Computed values

1. Pb₅Bi₄ (space group C2/m, #12), (001) surface: r2SCAN+rVV10 WF 3.88 eV
2. ordered Mg₀.₂₅Zn₀.₇₅Se (space group I4̄2m, #121): r2SCAN atomic volume 23.6 Å³ per atom
3. OsAl₂ (space group I4/mmm, #139): r2SCAN-L net spin moment 0.00 μ_B/atom
4. NiZr2N2 (space group I4/mmm), (110) surface: r2SCAN r²SCAN adsorption energy E_ads of molecularly adsorbed NH₃ -0.97 eV
5. MnAu₃In₂₀Se₃₂ (space group Fmm2, #42): r2SCAN+rVV10 density 5.75 g cm⁻³, E_compound − E_competing phases 29 meV per atom, energy of cohesion 3.37 eV per atom, DOS at E_F 0.08 per eV per atom
6. Hf₄BN₂ (space group R3̄m, #166): r2SCAN formation energy -1.32 eV per atom
7. TiZn8Si7Sb16 (space group I-4), (101) surface: r2SCAN (remark: perhaps lowered by a distortion) surface energy σ 0.69 J/m2
8. D019 Mn₃Ga, (202̄1) surface: r2SCAN WF 4.27 eV
9. CaMg₁₅Zn₁₆S₃₂ (space group I4̄m2, #119): r2SCANh atomic volume 21.3 Å³ per atom
10. CaF2-type iron disilicide, (111) surface: r2SCAN ΔE_F* (r2SCAN) -1.143 eV
11. Mn₁₆TeO₃₁ (space group Cm, #8): r2SCAN+U (remark: the magnetic order is undecided) net spin moment 1.12 μ_B/atom
12. Ag₃Ni₃TeO₈ (space group C2/m, #12): r2SCAN formation energy -0.86 eV per atom
13. TiGeSi (space group Cmcm, #63), (131) surface: r2SCAN r²SCAN adsorption energy E_ads of molecularly adsorbed H₂O -0.87 eV
14. Ta₂NbRh₃ (space group Pmma, #51), (100) surface: r2SCAN WF 4.47 eV
15. Zr3NbO (space group Pm-3m), (100) surface: RPBE RPBE adsorption energy of H -0.742 eV
16. TcIn₃₂As₇P₂₄ (space group P1, #1): r2SCAN+rVV10 density 5.06 g cm⁻³, E_compound − E_competing phases 72 meV per atom, energy of cohesion 3.37 eV per atom
17. Li₂Pd₃Sn₂ (space group R3m, #160), (112̄0) surface, slab: large: RPBE RPBE adsorption energy of O 0.43 eV, RPBE adsorption energy of OH -0.46 eV, energy of adsorption of O minus that of OH using the Hammer–Hansen–Nørskov revised PBE (RPBE) functional 0.89 eV
18. Ba₂CaO₃ (space group P3̄m1, #164), sodium interstitial: a hydrogen-like model (on r2SCAN's band mass) (remark: a hydrogen-like estimate) donor ionisation energy (E_C − E_D) 0.01 eV, deepest defect level measured from the nearest band edge 0.01 eV
19. Ba₂GeTe₂S₂ (space group P2₁/m, #11): r2SCAN+rVV10 net spin moment 0.00 μ_B/atom
20. orthorhombic perovskite samarium scandium oxide: r2SCAN+rVV10 (remark: 4f levels left out) calculated band-gap energy 5.00 eV [observed: SmScO3 (Pnma): band gap = 5.55 eV (film, ellipsometry)]
21. BaV₃O₈ (space group P2₁/m, #11), (101̄) surface: r2SCAN+U H₂O adsorption energy at a metal or metalloid cation site -0.81 eV, CO adsorption energy at a metal or metalloid cation site -0.27 eV, CO adsorption energy minus H₂O adsorption energy on a metal/metalloid cation 0.54 eV
22. TlHP2O7 (space group P21/c): r2SCAN+rVV10 formation energy -1.83 eV per atom
23. LiLa₃Ge₃ (space group Cmcm, #63), (010) surface: r2SCAN r²SCAN adsorption energy E_ads of molecularly adsorbed CH₄ -0.19 eV
24. Mg₂MnGa₃ (space group Cmcm, #63), neutral manganese vacancy, Mn-rich: r2SCAN formation energy 1.33 eV